Relaxed structures from a DFT study of 2H-MoSe2 (P63/mmc) with I on 2.08% of the Se sites (6.7×10²⁰ cm⁻³); bulk layered crystal, periodic array of neutral dopants, at the undoped r2SCAN+rVV10 lattice

They can include metastable forms, forms that only their symmetry keeps from distorting, and reference structures, such as a clean host or a free molecule. Many lattices were held, and may come from another functional.

A doped cell (1 I, 24 Mo and 47 Se atoms, net moment 0.1 μB), relaxed in r2SCAN+rVV10 on the undoped crystal's lattice:
72
Lattice="9.916 -5.725 0 0 -11.45 0 0 0 -13.0926" pbc="T T T"
Se 6.609 -13.357 -11.493
Se 1.652 -10.496 -11.493
Se 4.959 -10.496 -11.491
Se 8.263 -10.494 -11.491
Se 0 -7.634 -11.493
Se 3.307 -7.632 -11.493
Se 6.61 -7.634 -11.491
Se 1.653 -4.769 -11.491
Se 4.957 -4.771 -11.491
Se 8.264 -4.771 -11.493
Se 0 -1.91 -11.493
Se 3.306 -1.909 -11.491
Mo 4.957 -12.404 -9.829
Mo 8.26 -12.403 -9.833
Mo 0 -9.542 -9.83
Mo 3.308 -9.54 -9.833
Mo 6.611 -9.542 -9.829
Mo 1.656 -6.678 -9.833
Mo 4.959 -6.679 -9.829
Mo 8.264 -6.683 -9.833
Mo 0 -3.817 -9.829
Mo 3.305 -3.817 -9.829
Mo 6.608 -3.815 -9.833
Mo 1.652 -0.958 -9.833
Se 6.61 -13.358 -8.168
Se 1.661 -10.501 -8.179
Se 4.959 -10.495 -8.168
Se 8.262 -10.496 -8.168
Se 0 -7.623 -8.179
Se 3.306 -7.633 -8.168
Se 6.611 -7.634 -8.168
Se 1.654 -4.771 -8.168
Se 4.957 -4.77 -8.168
Se 8.255 -4.776 -8.179
Se 0 -1.909 -8.168
Se 3.305 -1.909 -8.168
I 0 -9.542 -5.204
Se 4.965 -12.408 -4.916
Se 8.245 -12.37 -4.929
Se 3.344 -9.543 -4.929
Se 6.611 -9.542 -4.918
Se 4.951 -6.683 -4.916
Se 8.243 -6.712 -4.929
Se 1.671 -6.645 -4.929
Se 0 -3.808 -4.916
Se 3.305 -3.817 -4.918
Se 6.572 -3.818 -4.929
Se 1.674 -0.987 -4.929
Mo 6.622 -13.365 -3.26
Mo 1.7 -10.523 -3.273
Mo 4.964 -10.497 -3.254
Mo 8.262 -10.49 -3.254
Mo 0 -7.578 -3.273
Mo 3.294 -7.64 -3.26
Mo 6.607 -7.638 -3.254
Mo 1.654 -4.765 -3.254
Mo 4.952 -4.772 -3.254
Mo 8.216 -4.798 -3.273
Mo 0 -1.896 -3.26
Mo 3.309 -1.913 -3.254
Se 0 -9.542 -1.668
Se 1.659 -12.4 -1.594
Se 4.967 -12.409 -1.595
Se 8.27 -12.401 -1.594
Se 3.305 -9.549 -1.594
Se 6.611 -9.542 -1.587
Se 1.646 -6.676 -1.594
Se 4.949 -6.684 -1.595
Se 8.258 -6.675 -1.594
Se 0 -3.806 -1.595
Se 3.305 -3.817 -1.587
Se 6.611 -3.824 -1.594
